DFT results

Ge3C2 [No. 44] (on the lattice of Si3C2) was studied in r2SCAN+rVV10, where its density of states within about 0.2 eV of the Fermi level equals 0.118 states/eV per atom.
SnGe3Se2S2 [Pm] (+3% biaxial strain in the (001) plane) was studied in PW91, where its mean electron mass equals 0.29 electron masses.
IrPtCoRu [No. 99] was studied in SevenNet-0 (machine-learned potential), where its shear modulus (Hill average) equals 43.03 GPa, its Young's modulus (Hill average) equals 118.6 GPa, its elastic constant C11 equals 252.3 GPa, its elastic constant C12 equals 95.44 GPa, its elastic constant C13 equals 133.7 GPa and its elastic constant C33 equals 223.2 GPa.
Ti3HfSi4 [No. 11] (P21/m order with 30% unlike pairs) was studied in PBEsol (remark: doubtful: it includes the strain energy of another functional's geometry), where its energy of formation equals -0.8 eV per atom.
Within PBE+D3(BJ), α-SnO [No. 129] (+3% biaxial strain in the (001) plane, other dimensions held) is found to have an energy relative to the unstrained cell of 15.30 meV/atom and a mean in-plane stress, positive in tension of 4.664 GPa.
Experimentally, unstrained NaBr (Fm-3m) has a density of 3.2 g/cm³ (single crystal, 293 K). Within PBE, rock-salt NaBr [No. 225] (+2.4% biaxial strain in the (001) plane) is found to have a density of 3.018 g/cm³, a mean distance to the nearest neighbour of 2.977 Å, a shortest distance from Na to its first shell of neighbours of 2.977 Å, a longest distance from Na to its first shell of neighbours of 3.083 Å and a strain normal to the (001) plane of -1.127 %.
fluorite HfH2 [No. 225] was studied in r2SCAN (remark: doubtful: the cell is unstable against strain in DFT), where its elastic constant C11 equals 103.3 GPa, its elastic constant C12 equals 183.8 GPa and its elastic constant C44 equals -28.03 GPa.
Zn5MgO6 [No. 156] (+2% uniaxial strain along [1-100]) was studied in PBEsol (remark: doubtful), where its uniaxial stress, positive in tension equals 2.426 GPa.
Within LDA, Ge2In2STe4 [No. 8] is found to have a volume of 27 Å³ per atom.
Experiment gives LiCl (Fm-3m) a highest zone-centre phonon of 201 cm⁻¹ (film, far-infrared transmission). Within PBEsol, LiCl [P63mc] (remark: without LO-TO splitting) is found to have a top optical phonon of 368 cm⁻¹.
A sheet of BiIn2SbTe6 (-2% uniaxial strain along a shortest lattice vector) was studied in PBEsol (remark: doubtful), where its electron affinity equals 5.0 eV.
Measurements on Ge3N4 (P63/m) find a = 8.028, c = 3.077 Å (β). Measurements on Ge3N4 (phase not stated) find a density of 5.25 g/cm³ (300 K). Within PBE, phenacite-type Ge3N4 is found to have a lattice constant a of 8.129 Å, a lattice constant c of 3.114 Å, a density of 5.104 g/cm³, a mean distance to the nearest neighbour of 1.854 Å, a shortest distance from N to its first shell of neighbours of 1.852 Å and a longest distance from N to its first shell of neighbours of 1.865 Å.
Within PET-OMat-S (machine-learned potential), RuCoGeSi [No. 99] is found to have an energy of formation of -0.2 eV per atom.
MoSiC2 [No. 156] (at 8 GPa) was studied in PBE, where its density of states within about 0.2 eV of the Fermi level equals 0.419 states/eV per atom.
When Ga2O3 (alpha (corundum, rhombohedral), R-3c) is measured, the electron mass is 0.316 m_e (film, along c, infrared ellipsometry). α-Ga2O3 [No. 167] was studied in PBEsol, where its mean electron mass equals 0.20 electron masses.
SiP2O7 [P63/m] (+1% biaxial strain in the (0001) plane) was studied in PBEsol, where its energy relative to the unstrained cell equals 0.644 meV/atom and its mean in-plane stress, positive in tension equals 1.406 GPa.
Within vdW-DF-cx, In5P2As3 [No. 5] is found to have a volume of 27 Å³ per atom.
Ag2BrI [C2/m] (+2.4% shear strain between [010] and [100]) was studied in PBE+D3(BJ), where its calculated band gap equals 0.8 eV.
FePS3 [C2/m] was studied in LDA, where its net moment equals 0.8 μB per atom.
Within WC, HfMgSi [No. 194] is found to have a lowest optical phonon at the zone centre (negative if imaginary) of 99.94 cm⁻¹.
Within PBEsol, cubic AgCs2SbCl6 (+3.6% shear strain between [110] and [001]) is found to have a mean electronic relative permittivity of 4.846 and a long-wavelength refractive index (mean over directions) of 2.201.
Within bond-order (force field), ZnCdTe2 [No. 160] (-1% biaxial strain in the (0001) plane) (remark: without LO-TO splitting) is found to have a top optical phonon of 228 cm⁻¹.
Within LDA, Si2GeSn [No. 115] (+0.8% uniaxial strain along [110]) is found to have a calculated band gap of 0.0 eV.
Within LDA, Ge2Sb2Te5 [Cm] is found to have a volume of 29 Å³ per atom.
Sn7ZnO8 [Cm] (+2% uniaxial strain along [100]) was studied in rev-vdW-DF2, where its volume equals 17 Å³ per atom.
Within PBE, a sheet of Ti2S3Se (remark: doubtful) is found to have a work function of 5.5 eV.
Experiment gives unstrained HfO2 (phase not stated) a density of 10.2 g/cm³. Within PBE, HfO2 [No. 29] (+2% uniaxial strain along [100]) is found to have a lattice constant a of 5.373 Å, a lattice constant b of 5.022 Å, a lattice constant c of 5.067 Å, a density of 10.23 g/cm³, a mean distance to the nearest neighbour of 2.063 Å and a shortest distance from Hf to its first shell of neighbours of 2.036 Å.
Within PET-OMat-S (machine-learned potential), HfSiC2 [No. 186] is found to have a volume of 13 Å³ per atom.
Within PBEsol, a 2D sheet of PtSSe is found to have a mean in-plane Young's modulus of the sheet of 72.59 N/m.
Bi2AuTl [No. 123] was studied in PBE, where its density equals 12.26 g/cm³, its mean distance to the nearest neighbour equals 3.381 Å, its lattice constant a equals 4.857 Å, its lattice constant c equals 4.705 Å and its mean distance from the Au site to its 12 nearest neighbours equals 3.399 Å.
Within LAK, InScSiGeO7 [No. 5] (C2 order with 100% unlike pairs) is found to have a mean electron mass of 0.45 electron masses.
Within PBE+D3(BJ), ZnGaAlO4 [No. 160] (+3% uniaxial strain along [11-20]) (remark: doubtful) is found to have a hole mass (harmonic mean over directions) of 1.202 m_e.